Simulation summary

Crystal  Space group  Functional  Cell volume per atom [Å³ per atom]  experiment
Heusler TiRu2Si  -  DFT (PBEsol)  13  -
LaBiO4  C2/c  r²SCAN+D3(BJ)-ATM  15  -
willemite (zinc orthosilicate)  -  DFT (PBEsol)  12  volume 12.42 Å³/atom (diffraction)
orthorhombic HfTa2Rh3Zn6  #35  DFT (PBEsol)  15  -
monoclinic CsTiTeSe  #9  SCAN+rVV10  38  -
Hf3Sc3Ru4Ni2  I4/mmm  vdW-DF2  18  -
tetragonal Ti4CoZn3  #123  r2SCAN meta-GGA  15  -
rhombohedral Al2MoW4  #166  r2SCAN meta-GGA  16  -
monoclinic CaHOAt  #12  HSE06 hybrid DFT  23  -
Ba3Zn4Ge2  C2/m  PET-OMAD-S (machine-learned potential)  27  -
RuCoCu2  P4/mmm  DFT (PBEsol)  12  -
hexagonal Pd3Au3Ag  #176  DFT (PBEsol)  16  -